Calculated properties

FeBN2 in P-6m2 | LDA | density of states within about 0.2 eV of the Fermi level: 0.416 states/eV per atom | mean Fermi velocity: 3.255 10⁵ m/s
GaAlO3 in Cm, (100) plane strained biaxially by -1% | PBE | lattice constant a: 12.30 Å | lattice constant b: 2.981 Å | lattice constant c: 5.735 Å | density: 4.699 g/cm³ | mean distance to the nearest neighbour: 1.838 Å | shortest distance from O to its first shell of neighbours: 1.785 Å
InS (indium monosulfide) in Pnnm | B3LYP (remark: doubtful: the result may owe much to the strain of another method's geometry) | computed band gap: 2.57 eV; vs expt.: band gap 1.9 eV (orthorhombic)
Ba3Ru2CrO9 in P6_3/mmc | r2SCAN | net moment: 0.00 μB/atom
RuPdGe2 in Pmn2_1 | PET-OMat-S (machine-learned potential) | energy of formation: -0.35 eV/atom
TaIr2WO8 in Cmm2 | r2SCAN | density: 10.70 g/cm³ | mean distance to the nearest neighbour: 1.962 Å | lattice constant a: 6.578 Å | lattice constant b: 6.632 Å | lattice constant c: 6.239 Å | mean distance from the Ir site to its 6 nearest neighbours: 2.059 Å
RuRh2CoAl4 in P4mm, under biaxial strain of -2.25% in the (001) plane, other dimensions fixed | r2SCAN | density of states within about 0.2 eV of the Fermi level: 0.249 states/eV per atom | energy relative to the unstrained cell: 21.47 meV/atom | mean in-plane stress, positive in tension: -12.57 GPa
Na4BaCS in P-6m2 | SevenNet-l3i5 (machine-learned potential) | volume: 25.5 Å³/atom
CoNi3Si8 in Cmmm, (001) plane strained biaxially by -0.5% | PBEsol | lattice constant a: 7.532 Å | lattice constant b: 10.64 Å | lattice constant c: 3.805 Å | density: 5.005 g/cm³ | mean distance to the nearest neighbour: 2.295 Å | shortest distance from Ni to its first shell of neighbours: 2.303 Å
RbYCdN2 in P222 | PBEsol (remark: doubtful) | hole mass (harmonic mean over directions): 2.612 m_e
Pt5Rh3 in I4/mmm, -0.5% biaxial strain in the (001) plane | r2SCAN | density of states within about 0.2 eV of the Fermi level: 1.707 states/eV per atom | energy relative to the unstrained cell: 0.831 meV/atom | mean in-plane stress, positive in tension: -1.750 GPa
SbAlNP in P3m1, on the lattice of GaAlNP | PBEsol (remark: without LO-TO splitting) | top optical phonon: 689 cm-1
InGaAl2O6 in R3, (0001) plane strained biaxially by +2% | PBE | volume: 10.4 Å³/atom
Na2MoO4 (sodium molybdate) in Fd-3m, uniaxial [001] strain of +1%, laterally clamped | PBEsol | hole mass (harmonic mean over directions): 5.808 m_e | energy relative to the unstrained cell: 0.381 meV/atom | uniaxial stress, positive in tension: 0.953 GPa
L10 CoPt, external pressure of 4.5 GPa | PBE | density of states within about 0.2 eV of the Fermi level: 1.047 states/eV per atom | mean Fermi velocity: 4.008 10⁵ m/s | spin polarisation near the Fermi level: -61.14 % | largest spin moment on one atom: 1.823 μB; vs expt.: CoPt (P4/mmm): ordered moment 1.7 μB (for Co, on a powder)
SiC in P63/mmc | r²SCAN+D3(BJ) | density of states within about 0.2 eV of the Fermi level: 0.077 states/eV per atom